trigonal tellurium (P3_221, No. 154), 1.5 GPa by PBE+D3(BJ) → volume 30.8 Å³/atom; vs measured: Te (P3121) at ambient pressure: volume = 33.94 Å³/atom (diffraction)
tetragonal Al3Co (P4/mmm, No. 123), +2.4% [100] uniaxial strain by EAM (force field) → volume 15.3 Å³/atom
PbZnTe2 (P-6m2), at 1.5 GPa by PBE+D3(BJ) → volume 33.7 Å³/atom
Ge3Si5 (Cmm2), -1.6% uniaxial strain along [010] by MACE-MPA-0 (machine-learned potential) → volume 21.2 Å³/atom
orthorhombic Pd2CoMn (Pmmm, No. 47), ε_biax = -1.2% in the (100) plane by PBE → volume 13.9 Å³/atom
trigonal In4Te2SeS (P3m1, No. 156) by PBE+D3(BJ) → volume 31.6 Å³/atom
tetragonal Al2RuCo (P4/mmm, No. 123) by PBE → volume 12.7 Å³/atom
macedonite (lead titanate) by LDA → volume 12.1 Å³/atom; vs measured: volume = 12.67 Å³/atom (158 K, diffraction)
tetragonal AlScLa2O6 (P4/mmm, No. 123), 2 GPa by CHGNet 0.3.0 (machine-learned potential) → volume 12.1 Å³/atom
orthorhombic WGe2SiO8 (Cmm2, No. 35) by PBEsol → volume 9.7 Å³/atom
α-bismuth by r²SCAN → volume 36.7 Å³/atom; vs measured: volume = 35.38 Å³/atom (diffraction)
ThTi2O6 (C2/m), +3% uniaxial strain along [001] by SevenNet-l3i5 (machine-learned potential) → volume 13.4 Å³/atom; vs measured: unstrained ThTi2O6 (C2/m): volume = 12.86 Å³/atom (diffraction)